According to r2SCAN+rVV10, niobium oxide diiodide (space group C2) has a net magnetic moment of 0.00 μB per atom. At the HSE level, RbInAl2Te4 (space group I422) shows a computed least direct gap of 2.74 eV. According to r2SCAN+U, epsilon-ferric oxide has a spin-phonon shift at Γ of 54 cm⁻¹ and a lowest optical vibration at Γ in either order of 72 cm⁻¹. At the r2SCAN+rVV10 level, CsBSe2 (space group Cmce) shows a net magnetic moment of 0.00 μB per atom. At the r2SCAN+U level, Li5VOF5 (space group C2/m) shows a net magnetic moment of 0.00 μB per atom. According to r²SCAN, LaNi2 (space group I41/amd) has a volume of 19.0 Å³ per atom. In experiments on LaNi2 (Fd-3m), the volume is 15.86 Å³/atom (diffraction). According to a switching path, ordered GeBr0.5Cl1.5 (space group P2_1/m) has an ideal switching field of 0.0 MV/cm. According to PBEsol, from the optical spectrum, Ti2Ag2Al (space group I4/mmm) (wavelength: 300, thickness: 10) has a plasma energy of the free electrons of 4.09 eV. According to r²SCAN, In(H2PO2)3 (space group R-3) has a formation energy of -1.24 eV per atom. According to r2SCAN+rVV10, CsBOS (space group R3m) has a net magnetic moment of 0.00 μB per atom. At the GGA-PBEsol level, La4Ac2O6Te3 (space group I4/mmm) shows a computed band gap of 2.04 eV. According to a constant relaxation time in r2SCAN, In2HfCl6 (space group Fm-3m) (temperature: 600, doping: 21) has a Seebeck coefficient with 10²¹ electrons per cm³ at 600 K from the bands alone of -196 μV/K and a Seebeck coefficient with 10²¹ holes per cm³ at 600 K from the bands alone of 102 μV/K. At the r²SCAN level, LiGaGe (space group P6_3mc) (remark: only rough, in a semimetal) shows a ratio of the second-greatest to the greatest of the three principal plasma energies of 0.77. According to the Bethe-Salpeter equation (on r2SCAN's bands), Sn2OF2 (space group C2/m) has a binding energy of the lowest singlet exciton by the Bethe-Salpeter equation of 0.351 eV, a height of the first bright exciton above the lowest singlet of 0.000 meV, a total oscillator strength of the first bright exciton of 2.24 per nm³, a best-polarised oscillator strength of the first bright exciton of 6.7 per nm³ and a height of the lowest singlet exciton above the lowest triplet of 425.7 meV. At the HSE level, RbK2PdF5 (space group Pnma) shows a computed least direct gap of 3.82 eV. According to HSE, CuAsTe2 (space group P3m1) has a formation energy of -0.02 eV per atom.